Calculated properties

Compound; Space group; Case; Method; Remark; Result; observed
tetragonal Ga2Cu5Au; I4/mmm; -; r2SCAN meta-GGA; -; energy of formation -0.07 eV per atom; -
orthorhombic Zn6SeSTe4; I222; -; HSE06 hybrid DFT; -; lowest optical phonon at the zone centre (negative if imaginary) 50.67 cm⁻¹; -
vacancy-ordered double perovskite cesium titanium(IV) bromide; -; lattice parameters set to Cs2ZrBr6 values; DFT (PBEsol); -; "lowest optical phonon at the zone centre (negative if imaginary) 30.79 cm⁻¹; mean electronic relative permittivity 3.852; long-wavelength refractive index (mean over directions) 1.963; birefringence (extraordinary less ordinary index) 0.000"; -
Zr2N; P-31m; -; HSE06 hybrid DFT; -; calculated band gap 0.00 eV; -
eta-Sn4Au; Ccce; -; HISS+SOC; -; volume 24.9 Å³ per atom; Sn4Au (Aea2): volume = 24.84 Å³/atom (diffraction)
tetragonal SnAg2Ca; P4/mmm; -; HSE06 hybrid DFT; -; calculated band gap 0.00 eV; -
TaNbPt2S6Se2; Cm; -3% biaxial strain in the (001) plane; rMS-RPBEl; -; density of states within about 0.4 eV of the Fermi level 0.371 states/eV per atom; -
Ta2NbN3; P-62c; -; PET-OMat-S (machine-learned potential); -; "shear modulus (Hill average) 175.1 GPa; Young's modulus (Hill average) 440.3 GPa; elastic constant C11 507.1 GPa; elastic constant C12 217.0 GPa; elastic constant C13 163.9 GPa; elastic constant C33 622.9 GPa"; -
monoclinic ThSe2Cl2; C2/m; ε_biax = +3% in the (001) plane, all other strains zero; DD-r2SCANH; -; calculated band gap 2.80 eV; -
Ge3S2Se3Te; P3m1; -; r2SCAN-L; doubtful: it includes the strain energy of another functional's geometry; energy of formation -0.09 eV per atom; -
orthorhombic LuAP (LuAlO3); Imma; -; rev-vdW-DF2; -; volume 10.1 Å³ per atom; -
V2NiPd5; I4/mmm; -; SevenNet-l3i5 (machine-learned potential); -; energy of formation -0.19 eV per atom; -
hexagonal aluminum antimonide (AlSb); P6_3/mmc; biaxially strained by +2% in the (0001) plane; DFT (PBEsol); -; "density of states within about 0.2 eV of the Fermi level 0.372 states/eV per atom; mean Fermi velocity 8.443 10⁵ m/s; mean in-plane stress, positive in tension 1.269 GPa"; -
L10 CdPt; -; -; r2SCAN meta-GGA; -; "resistivity from phonons at 300 K (in the basal plane) 4.540 μΩ cm; resistivity from phonons at 300 K (along c) 2.701 μΩ cm; electron-phonon coupling constant λ 0.163; electrons' mean free path at 300 K 32.78 nm"; -
PdSe2Br6; P-1; at 3 GPa; M06-2X; -; calculated smallest direct gap 4.664 eV; -
trigonal CsGeSbBr6; P312; -; PET-OMAD-S (machine-learned potential); -; volume 39.9 Å³ per atom; -
hexagonal AlRuZr6C4; P-6m2; -; DFT (PBEsol); without LO-TO splitting; top optical phonon 604 cm⁻¹; -
rhombohedral RuLaBa2O6; R-3; +2% axial strain in the [11-20] direction; r2SCAN meta-GGA; not the ground state; calculated band gap 0.97 eV; -
trigonal Mo2W2NbC5; P3m1; -; WC; -; density of states within about 0.2 eV of the Fermi level 0.293 states/eV per atom; -
monoclinic ZrLiCsBr4Cl2; C2; -; rev-vdW-DF2; doubtful; hole mass (harmonic mean over directions) 4.178 m_e; -
monoclinic ZnCd2PbSe4; Pm; biaxially strained by -2.4% in the (001) plane; DD-RSH-CAM; -; calculated band gap 1.81 eV; -
rhombohedral Rh4Pt3Ir; R-3m; -; r2SCAN+SOC; -; "density of states within about 0.4 eV of the Fermi level 1.386 states/eV per atom; energy of mixing from IrRh and PtRh in the R-3m structure 22.27 meV/atom"; -
Ru2N; R-3m; at 8 GPa; r2SCAN meta-GGA; -; "density of states within about 0.2 eV of the Fermi level 1.013 states/eV per atom; mean Fermi velocity 4.506 10⁵ m/s"; -
rhombohedral Hg3Cd2SSe4; R3m; -; DFT (PBEsol); -; lowest optical phonon at the zone centre (negative if imaginary) 17.89 cm⁻¹; -